When TlZnCl₃ (space group C2/m) is calculated with r²SCAN+SOC, the theoretical smallest direct gap is 4.310 eV. We ran LDA on the (001) surface plane of SnS (space group P4/nmm) (film 23.0 angstroms in thickness) and found that its theoretical smallest direct gap is 0.601 eV. Experiment gives bulk SnS (alpha-SnS, orthorhombic Pnma) a smallest direct gap of 1.39 eV (single crystal, 27 K, spectroscopic ellipsometry). When the (010) surface of Zn5S2SeTe2 (space group Cm) (6.0 Å film) is calculated with HSE, the theoretical smallest direct gap is 2.981 eV. When FeSeS (space group P2₁3) is calculated with HSE, the theoretical smallest direct gap is 2.352 eV. When the (100) surface plane of CuIn₂AsSe₂ (space group I4̄m2) (film 8.4 angstroms in thickness) is calculated with HSE, the theoretical smallest direct gap is 0.836 eV. We ran HSE on the (311) surface plane of diamond cubic Sn (9.9 Å thick hydrogen-passivated film) and found that its theoretical smallest direct gap is 1.279 eV. In the lab, bulk Sn (α, Fd-3m) shows a band gap of 0.0 eV (0 K). We ran HSE on the (110) surface plane of Pb₇S₅Se₂ (space group P1̄) (film 8.2 angstroms in thickness) and found that its theoretical smallest direct gap is 1.759 eV. When the (11-20) surface of SrSnTeO6 (space group P312) (8.0 Å film) is calculated with HSE, the theoretical smallest direct gap is 3.426 eV. We ran HSE on the (10-10) surface of ScGaAl2O6 (space group P-3m1) (8.2 Å film) and found that its theoretical smallest direct gap is 4.078 eV. When IrSbAs (space group P2₁/c) is calculated with HISS, the theoretical smallest direct gap is 1.648 eV. We ran r²SCAN on the (100) surface plane of GaAl₃BAs₅ (space group Imm2) (film 7.7 angstroms in thickness) and found that its theoretical smallest direct gap is 1.104 eV. When the (112̄0) surface plane of LiSn₃BiTe₅ (space group R3m) (film 8.8 angstroms in thickness) is calculated with HSEsol, the theoretical smallest direct gap is 1.106 eV. We ran HSE on the (100) surface plane of K₅H₄F (space group Immm) (film 3.9 angstroms in thickness) and found that its theoretical smallest direct gap is 3.589 eV. When the (110) surface of BaCaZnAs2 (space group Cmc21) (8.4 Å film) is calculated with TM, the theoretical smallest direct gap is 1.295 eV. When PtS₂Cl₂ (space group C2/m) is calculated with HISS, the theoretical smallest direct gap is 1.808 eV. We ran GGA-PBEsol on Al4PAsSb2 (space group Cm) and found that its theoretical smallest direct gap is 0.956 eV.